DFT results

Calculations on the (0001) surface of Nb3SeI3Cl4 (P3m1) with band alignment in G0W0 (on r²SCAN's bands) yield a quasiparticle ionisation energy (IE) from G_0W_0 of 6.25 eV and a one-shot GW electron affinity at the most stable facet of 4.66 eV.
Calculations on S4Te2Zr3 (P3m1) with HSE06 yield a magnetization M of 0.00 μB/atom.
Calculations on alpha-zinc pyrovanadate (C2/c) with a search for hops corrected in HSE06 (with a learned potential, which alone relaxed some or all structures) yield a HSE06 diffusion barrier for interstitial copper along the most favourable path of 0.219 eV.
With derived from HSE06, and from the study of doping limits (r²SCAN+rVV10, against HSE06's band edges), we obtain for KTe2Y (R-3m) a width of the Fermi-level window between the doping limits of 3.06 eV.
Calculations on the (10-16) surface of YPt2Sn (P63/mmc) with r²SCAN+rVV10 yield an E_vac − E_F of 3.63 eV.
Calculations on alpha-aluminum oxyhydroxide with r²SCAN yield an elastic shear modulus of 121 GPa and a modulus of elasticity in tension of 289 GPa. When it is measured, the shear modulus is 117.2 GPa (by Brillouin spectroscopy, on a single crystal).
With r²SCAN+rVV10, we obtain for hexagonal sodium carbonate a magnetization M of 0.00 μB/atom.
Calculations on K2NaFeO3 (Cmme) with r²SCAN yield a magnetization M of 0.00 μB/atom.
Calculations on Bi2Hf3Sb (Cmcm) with r²SCAN+rVV10 yield an elastic shear modulus of 61 GPa and a modulus of elasticity in tension of 154 GPa.
With r²SCAN, we obtain for Gd2O9W2 (P2_1/c) an elastic shear modulus of 59 GPa and a modulus of elasticity in tension of 153 GPa.
Calculations on the (01-15) face of InO2Pb (R-3m) with r²SCAN (remark: perhaps lowered by a distortion) yield a surface energy per unit area of 0.50 J/m2.
Calculations on Ga3Mg3N5 (P-1) with r²SCAN yield a density of 4.49 g/cm³, an energy relative to competing phases of 181 meV atom⁻¹ and an E_coh per atom of 4.01 eV/atom.
Calculations on Ca2PtN2 (I4/mmm) with HSE06 yield a calculated minimum direct band gap of 1.32 eV.
With LDA, we obtain for C2NbTi3 (R-3m) an elastic shear modulus of 60 GPa and a modulus of elasticity in tension of 162 GPa.
Calculations on the (01-12) face of BiSbSnZn (R3m) with r²SCAN+rVV10 yield a surface energy per unit area of 0.55 J/m2.
With HSE06 with spin-orbit coupling, we obtain for PdSbTe (P2_13) a calculated bandgap energy of 0.00 eV. When PdSbTe (cobaltite type) is measured, the band gap is 0 eV (a metal, no gap).
With r²SCAN+rVV10, we obtain for AsInS (P2_1/m) a magnetization M of 0.00 μB/atom.
With r²SCAN, we obtain for antiperovskite Ca3OSn (Pm-3m) a magnetization M of 0.00 μB/atom.
With r²SCAN, we obtain for the (0001) surface of Ca3Ni6SiB2 (R-3m) (remark: on (0001), S nearest to Ca, H to Si) a kinetic barrier to dissociation of surface-bound H2S with the r2SCAN meta-GGA of 0.00 eV and a r2SCAN transition-state energy for H2S dissociation of -0.596 eV.
Calculations on the (111) surface of Ni3Bi2S2 (I213) (no spin) with r²SCAN+rVV10 yield a surface energy per unit area of 0.86 J/m2.
Calculations on the (10-12) face of 413 MAX phase AlN3Ti4 with PBEsol yield an E_vac − E_F of 3.36 eV.
Calculations on 6H-Ba3CoO9Sb2 with r²SCAN+U yield a compression modulus of 114 GPa.
With PBEsol, we obtain for Ir2La6Pt (P-31m) a compression modulus of 57 GPa.
With the RPA on formation and cohesion (on r²SCAN's orbitals), we obtain for B33 NiZr a cohesive energy E_coh from ACFDT-RPA of 5.54 eV/atom. Experiment gives NiZr (Cmcm) a cohesive energy of 5.88 eV per atom (B33 (CrB type)).
With r²SCAN, we obtain for OTi6Tl2 (I4/mmm) a magnetization M of 0.00 μB/atom.
Calculations on SbSe2 (C2/m) with r²SCAN+rVV10 yield a mean atomic volume of 29.4 Å^3/atom.
Calculations on Ba2SrTeO6 (R-3) with r²SCAN yield an enthalpy of formation of -2.58 eV/atom.
With r²SCAN, we obtain for Hf3NTl (Pm-3m) a magnetization M of 0.00 μB/atom.
Calculations on the (130) face of AlOZr3 (Cmcm) with r²SCAN+rVV10 yield a surface energy per unit area of 1.85 J/m2.
With r²SCAN+rVV10, we obtain for GaInS3 (Cmc2_1) a density of 4.18 g/cm³, an energy relative to competing phases of -9 meV atom⁻¹ and an E_coh per atom of 3.77 eV/atom.
With RPBE, we obtain for the (110) face of KPd4Sn2 (I4/mcm) a DFT (RPBE) adsorption energy for C* of 3.69 eV.
Calculations on Ni31Si12 (P321) with PBEsol yield an enthalpy of formation of -0.55 eV/atom. In experiments on Ni31Si12 (P321), the formation enthalpy is -1850 kJ/mol.